* orthorhombic Gd2InSbO7 (Imma): DFT-HSE06 theoretical least direct gap 3.95 eV, theoretical band gap with spin-orbit coupling 3.95 eV [lab value: Gd2InSbO7 (cubic pyrochlore, Fd-3m): band gap = 2.9 eV (powder, UV-visible absorption)]
* monoclinic In2VF6 (P21/c): r²SCAN+U volume 17.1 Å³/atom
* orthorhombic CaIr5Zn7 (Imm2): DFT-r2SCAN states at the Fermi level per eV per atom of its element (Ca 3d) 0.33, states at the Fermi level per eV per atom of its element (Ir 5d) 0.86, states at the Fermi level per eV per atom of its element (Zn 3d) 0.020
* tetragonal Ba2NiPtN (P4/mmm): DFT-r2SCAN field gradient Vzz (Ba) 21.3 ×10²¹ V/m², field gradient's asymmetry (Ba) 0.96, quadrupole coupling size (Ba) 122 MHz, highest NQR line (Ba) 69.4 MHz, field gradient Vzz (Ni) -3.12 ×10²¹ V/m², field gradient's asymmetry (Ni) 0.00